DFT results

r2SCAN gives Ca4Ir2RhPtN4 [Fmmm] a density of 7.464 g/cc, an average nearest-neighbor distance ⟨d$_{NN}$⟩ of 2.103 angstrom, a lattice parameter a of 7.445 angstrom, a b-axis lattice constant of 7.502 angstrom, a cell parameter along the c axis of 14.32 angstrom and an average distance from the Rh site to its 2 nearest neighbors of 1.851 angstrom.
r2SCAN gives V$_3$Pt$_5$ [P4/mmm] a compression modulus of 256 GPa.
PBEsol gives Ta$_2$Mo$_3$ [I4/mmm] a lowest zone-centre optic mode frequency (negative when imaginary) of 92.59 cm^-1.
Measurements on unstrained Ti2N (P42/mnm) find a volume of 12.37 Å³/atom (diffraction). PBEsol gives ε-Ti$_2$N (-1.2% biaxial strain parallel to (110)) a V/N of 12 Å3/atom.
As measured, Co2Si (Pnma) has a volume of 10.89 Å³/atom (diffraction). PBEsol predicts that Co$_2$Si [P6$_3$/mmc] has a V/N of 10 Å3/atom.
HSE06 gives Ba$_4$Ni [Pm$\bar{3}$m] an isotropic Poisson ratio (VRH) of 0.237, a polycrystalline longitudinal sound velocity of 2.492 km s⁻¹, an aggregate shear-wave velocity V$_S$ of 1.463 km s⁻¹ and a Debye temperature derived from elastic moduli of 129.4 K.
TASK predicts that C$_{20}$H$_{10}$Br$_8$O$_4$ [P$\bar{1}$] (remark: doubtful) has a conduction-band effective mass of 2.34 m_0.
In experiments on CuCN (monoclinic), the density is 2.92 g/cm³. r2SCAN gives CuCN [P6mm] a lattice parameter a of 3.378 angstrom, a cell parameter along the c axis of 4.783 angstrom, a density of 3.146 g/cc, an average nearest-neighbor distance ⟨d$_{NN}$⟩ of 1.378 angstrom, a minimum first-shell distance around N of 1.163 angstrom and a first-shell N bond distance (max.) of 1.163 angstrom.
HSE06 predicts that H$_6$VO$_3$F$_3$ [R3m] (at a pressure of 3 GPa) (remark: doubtful) has a calculated E$_g$ of 3.5 eV.
When ZrGeO4 (I41/a) is measured, the volume is 10.41 Å³/atom (diffraction). rigid-ion Morse (force field) predicts that ZrGeO$_4$ [P2$_1$/c] has a V/N of 11 Å3/atom.
OFR2 predicts that Ti$_3$MoSi$_4$ [Pm] (remark: doubtful: it includes the strain energy of another functional's geometry) has a formation energy from the elements of -0.6 eV per atom.
PBEsol predicts that Ti$_2$Ir$_2$Co$_2$CdGa [P$\bar{4}$m2] has a formation energy from the elements of -0.5 eV per atom.
r2SCAN gives Fe3CuN [Pm-3m] an electronic density of states near the Fermi level (within about 0.2 eV) of 0.657 states/eV per atom, a spin polarisation of the electronic states near the Fermi level of -76.03 %, a Voigt–Reuss–Hill shear modulus of 48.29 GPa, a Young's modulus (Voigt–Reuss–Hill average) of 133.8 GPa, a stiffness matrix element C11 of 320.7 GPa and a stiffness matrix element C12 of 130.2 GPa.
PET-MAD-S 1.6 (machine-learned potential) predicts that LaIrCu [Imma] has a compression modulus of 127 GPa.
SOGGA gives Sr$_3$Cu$_2$Zn$_2$Sb$_4$ [P$\bar{3}$m1] a lowest zone-centre optic mode frequency (negative when imaginary) of 19.73 cm^-1.
SCAN+rVV10 predicts that W2ZrS5Te [P3m1] has an electronic density of states near the Fermi level (within about 0.2 eV) of 0.217 states/eV per atom.
r2SCAN+rVV10 gives Nb3MoSe2Te6 [P3m1] a formation energy from the elements of -0.6 eV per atom.
r2SCAN predicts that Ti$_{12}$HfIn$_3$ [Imm2] (at a pressure of 3 GPa) has a calculated E$_g$ of 0.0 eV.
MS-PBEl predicts that Sn$_2$VSe$_5$S [Cm] has a magnetic moment per atom of 0.1 μ_B/atom.
r2SCAN gives TaMnRh6 [P4/mmm] a magnetic moment per atom of 0.5 μ_B/atom.
r2SCAN+SOC gives Ca$_2$YPt$_2$PdGa$_3$ [Amm2] (at a pressure of 3 GPa) an electronic density of states near the Fermi level (within about 0.2 eV) of 0.491 states/eV per atom.
mBEEF predicts that NbTi$_6$Mo [P4/mmm] (at the lattice parameters of NbW$_6$Mo) has an electronic density of states near the Fermi level (within about 0.2 eV) of 1.875 states/eV per atom.
HSE06 predicts that NaBaLaBr$_6$ [P3] has a lattice parameter a of 8.181 angstrom, a cell parameter along the c axis of 4.798 angstrom, a density of 4.649 g/cc, an average nearest-neighbor distance ⟨d$_{NN}$⟩ of 3.119 angstrom, a minimum first-shell distance around La of 3.115 angstrom and a first-shell La bond distance (max.) of 3.193 angstrom.
SevenNet-l3i5 (machine-learned potential) predicts that ScIn$_2$Se$_4$ [Imma] has a lowest zone-centre optic mode frequency (negative when imaginary) of 29.73 cm^-1.